Calculated properties

formula & space group & case & method & calculated smallest direct gap [eV] & observed \\
\hline
ordered W$_{0.8}$Mo$_{0.2}$S$_{2}$ & Cm, #8 & - & HSE06+D3(BJ)-ATM & 2.110 & - \\
MoSeTe & P6$_{3}$mc, #186 & 2D slab, thickness 1 layer & PBE0 & 2.392 & - \\
indium monophosphide & - & (110) slab, ca. 8 Å thick, outermost phosphorus exchanged for antimony & DFT (PBE) & 0.629 & - \\
Cs2SiF6 & Fm-3m & (110) surface, 6.3 Å film & DFT (r2SCAN) & 7.406 & - \\
lead monoselenide & Cmcm, #63 & 2D slab, 4L & rev-vdW-DF2 & 0.917 & bulk PbSe (rocksalt, Fm-3m): smallest direct gap = 0.29 eV (300 K, direct) \\
InAlAsBi & R3m, #160 & (11$\bar{2}$0) surface, t$_{film}$ = 20.1 Å & HSEsol & 0.593 & - \\
CdZn2SSe2 & Cm & (010) surface, 6.1 Å film & HSE06@PBE & 2.739 & - \\
MgSr$_{2}$B$_{2}$O$_{6}$ & C2/m, #12 & - & HSE06@PBE & 6.379 & optical gap = 7.21 eV (single crystal, UV cut-off edge in transmission) \\